Calculated properties

SrIn₂O₄ (strontium indate) (Ama2, No. 40)
functional: SevenNet-0 (machine-learned potential)
atomic volume: 18.3 Å^3/atom
experiment: SrIn2O4 (Pnma): volume 13.10 Å³/atom (diffraction)

SrPb₅Te₆ (C2/m, No. 12), at 1.5 GPa
functional: PET-OMAD-S (machine-learned potential)
atomic volume: 32.8 Å^3/atom

Nb₂AlMo (P4/mmm, No. 123)
functional: PBEsol
atomic volume: 16.5 Å^3/atom

ordered ZnS₀.₅Se₀.₅ (P4̄m2, No. 115), +2.4% biaxial strain in the (001) plane
functional: optB88-vdW
atomic volume: 22.4 Å^3/atom

OF₂ (oxygen difluoride) (I4₁/amd, No. 141), at 2 GPa
functional: rVV10
remark: doubtful: two programs disagree under rVV10
atomic volume: 13.4 Å^3/atom

ZrNi₂B₂ (I4/mmm, No. 139)
functional: rMS-RPBEl
atomic volume: 10.3 Å^3/atom

Nb2AlC (R-3m)
functional: PBEsol
atomic volume: 14.6 Å^3/atom

YRuIr (Imma)
functional: PET-OMAD-S (machine-learned potential)
atomic volume: 17.3 Å^3/atom

Sc₄Pd₃PtZn₂ (Cm, No. 8)
functional: r2SCAN
atomic volume: 18.0 Å^3/atom

Mo₃Ag (Immm, No. 71)
functional: EAM (force field)
remark: doubtful: it relaxed to a cell whose proportions differ from the given one's by over 8%
atomic volume: 16.3 Å^3/atom

Rb₂HgF₆ (Fm3̄m, No. 225)
functional: MS-PBEl
atomic volume: 20.7 Å^3/atom

Pb₃GeSSe₃ (Cm, No. 8)
functional: PET-MAD-S 1.6 (machine-learned potential)
atomic volume: 27.6 Å^3/atom

MnCo (Pmma, No. 51), +1% biaxial strain in the (001) plane
functional: r2SCAN
atomic volume: 10.2 Å^3/atom

Ag2CdGeS2Te2 (C2)
functional: MACE-MPA-0 (machine-learned potential)
atomic volume: 28.3 Å^3/atom

Ti₃Co (Immm, No. 71)
functional: HSE06
atomic volume: 14.7 Å^3/atom

NbAu₃ (P4/mmm, No. 123)
functional: r2SCAN+rVV10
atomic volume: 17.3 Å^3/atom

CdB2SiO6 (R-3)
functional: MACE-MPA-0 (machine-learned potential)
atomic volume: 9.4 Å^3/atom

Ga₂AlSb₃ (P31m, No. 157)
functional: PBEsol
atomic volume: 28.7 Å^3/atom

Pb₂MgSnTe₄ (R3m, No. 160)
functional: PBEsol
atomic volume: 31.0 Å^3/atom

10H-zinc sulphide, -2.4% biaxial strain in the (0001) plane
functional: PBEsol
atomic volume: 18.6 Å^3/atom
experiment: unstrained ZnS (10-layer polytype, P63mc): volume 19.76 Å³/atom (diffraction)

ZrIr₂Li (P4/mmm, No. 123)
functional: LAK
atomic volume: 15.7 Å^3/atom

CuHg2AlS4 (I-4)
functional: PBEsol
atomic volume: 21.3 Å^3/atom

Au₂ZrAl (P4/mmm, No. 123)
functional: HISS
atomic volume: 17.6 Å^3/atom

PNO (Cc, No. 9), -1.5% biaxial strain in the (001) plane
functional: r2SCAN
atomic volume: 12.2 Å^3/atom

TiWRuC (P-6m2)
functional: LDA
atomic volume: 12.2 Å^3/atom

PbHg₃S₂Te₂ (Amm2, No. 38)
functional: LDA
atomic volume: 29.2 Å^3/atom

GeSi₂ (I4₁/amd, No. 141), at 1 GPa
functional: Tersoff (force field)
atomic volume: 20.6 Å^3/atom

AgLi₂LaP₂ (P3̄m1, No. 164), +1.5% uniaxial strain along [0001]
functional: r2SCAN+SOC
atomic volume: 18.4 Å^3/atom

SbAl₂B₂As₅ (R3m, No. 160)
functional: MACE-MPA-0 (machine-learned potential)
atomic volume: 21.1 Å^3/atom

La₆IrO₁₂ (R3̄, No. 148), +1.6% uniaxial strain along [0001]
functional: PBEsol
atomic volume: 15.7 Å^3/atom

Co2HfGa (P4/mmm), +1.5% biaxial strain in the (001) plane
functional: r2SCAN-L
atomic volume: 13.6 Å^3/atom

AgTaCl₆ (R3̄, No. 148)
functional: r2SCAN
atomic volume: 25.1 Å^3/atom